Calculated properties

- YFeO3 in R-3c: MACE-MPA-0 (machine-learned potential) (remark: without LO-TO splitting) highest zone-center phonon frequency 582 cm⁻¹
- Ba₂HfTiO₆ in P4/mmm, #123, P = 8 GPa: PET-OMat-S (machine-learned potential) volume 13.3 Å³ per atom
- NaMnAsO₄ in Pnma, #62: r²SCAN (remark: not the ground state) theoretical band gap 1.40 eV
- MgLiN in F-43m: GGA-PBE density 2.391 g/cm³, mean distance to the nearest neighbour 2.169 Å, lattice constant a 5.009 Å, mean distance from the Li site to its 4 nearest neighbours 2.169 Å [experimental value: a = 4.97 Å (filled zincblende); MgLiN (antifluorite type): density 2.41 g/cm³]
- Ba₂LaTaO₆ in R3̄, #148: GW (G₀W₀@PBE) theoretical smallest direct gap 5.233 eV
- ZrTiN2 in P4/mmm: revTPSS density of states within about 0.2 eV of the Fermi level 0.421 states/eV per atom, mean Fermi velocity 7.173 10⁵ m/s
- spinel CdIn2O4 in Fd-3m: r²SCAN hole mass (harmonic mean over directions) 1.795 m_e
- CSi₅ in Cmc2₁, #36: GGA-PBE volume 18.0 Å³ per atom
- chromium thiobromide, two-dimensional structure: HSE largest spin moment on one atom 2.875 μB
- wurtzite mercury(II) telluride: GGA-PBE lowest optical phonon at the zone centre (negative if imaginary) 19.96 cm⁻¹
- Pd₂Ge in P6₃/mmc, #194: LDA density of states within about 0.2 eV of the Fermi level 0.571 states/eV per atom
- tetragonal TiRh, +3.6% biaxial strain in (001), no Poisson relaxation: rSCAN density of states within about 0.2 eV of the Fermi level 1.243 states/eV per atom, mean Fermi velocity 3.440 10⁵ m/s
- LuYOsAu in F4̄3m, #216: GGA-PBEsol (remark: doubtful) formation energy -0.51 eV per atom
- Ba₂FeWO₆ double perovskite in Fm3̄m, #225, +1% (001) biaxial strain: GGA-PBEsol volume 13.3 Å³ per atom [experimental value: unstrained Ba2FeWO6 (Fm-3m): volume 13.46 Å³/atom (diffraction)]
- pyrite iridium(IV) oxide: optB88-vdW formation energy -1.12 eV per atom [experimental value: IrO2 (P42/mnm): formation enthalpy -241.5 kJ/mol (298 K)]
- SnGeSi₂O₈ in Pmmm, #47: HSE06@PBE theoretical smallest direct gap 4.053 eV
- PtSn₂S₆, two-dimensional structure: WC (remark: doubtful: it includes the strain energy of another functional's geometry) formation energy -0.44 eV per atom
- CdZnS₂ in P3m1, #156: GW (G₀W₀@PBE) theoretical band gap 2.42 eV
- Sn3SeTe2 in P-3m1, -0.75% biaxial strain in the (0001) plane: r²SCAN energy relative to the unstrained cell 0.863 meV/atom, mean in-plane stress, positive in tension -0.584 GPa
- HfTaGeO₆ in Imm2, #44: r²SCAN volume 10.2 Å³ per atom
- La2Se3 in R-3m: PBE+D3(BJ) theoretical smallest direct gap 2.093 eV [experimental value: La2Se3 (I-43d): band gap 2.3 eV]
- zinc-blende BP in F-43m: GGA-PBEsol mean electronic relative permittivity 9.302, long-wavelength refractive index (mean over directions) 3.050, birefringence (extraordinary less ordinary index) 0.000 [experimental value: electronic permittivity 8.2 (zinc-blende), refractive index 3.1 (zincblende, visible range)]
- MgPbO₂ in P4mm, #99: HSE06@PBE theoretical smallest direct gap 3.298 eV
- Cr3Ge2 in P-6m2: PET-OMat-S (machine-learned potential) shear modulus (Hill average) 66.21 GPa, Young's modulus (Hill average) 151.6 GPa, elastic constant C11 212.2 GPa, elastic constant C12 97.40 GPa, elastic constant C13 -22.09 GPa, elastic constant C33 153.8 GPa
- In₅S₅Cl in P2₁/m, #11, +0.75% (001) biaxial strain: GGA-PBE longest distance from S to its first shell of neighbours 2.723 Å, strain normal to the (001) plane -0.888 %
- LiPdVO₄ in Imma, #74: PBE+U net magnetic moment 0.00 μB per atom
- Pt₄As₇Sb in R3, #146: r²SCAN theoretical smallest direct gap 0.857 eV
- Mo4SeTe7 in P3m1: rev-vdW-DF2 lattice constant a 3.505 Å, lattice constant c 27.86 Å, density 7.596 g/cm³, mean distance to the nearest neighbour 2.702 Å, shortest distance from Te to its first shell of neighbours 2.725 Å, longest distance from Te to its first shell of neighbours 2.735 Å
- Al₃P₂As in P3m1, #156: LDA bulk modulus 85 GPa
- Rb₂SeCl₃I₃ in R3m, #160: GGA-PBEsol volume 35.0 Å³ per atom
- Sr₂PdWO₆ in Fm3̄m, #225: GGA-PBEsol volume 13.1 Å³ per atom
- La₂GaAlO₆ in C2/m, #12: SevenNet-0 (machine-learned potential) shear modulus (Hill average) 50.88 GPa, Young's modulus (Hill average) 138.4 GPa, Poisson's ratio (Hill average) 0.360, longitudinal speed of sound in a polycrystal 5.891 km/s, transverse speed of sound in a polycrystal 2.755 km/s, elastic Debye temperature 407.3 K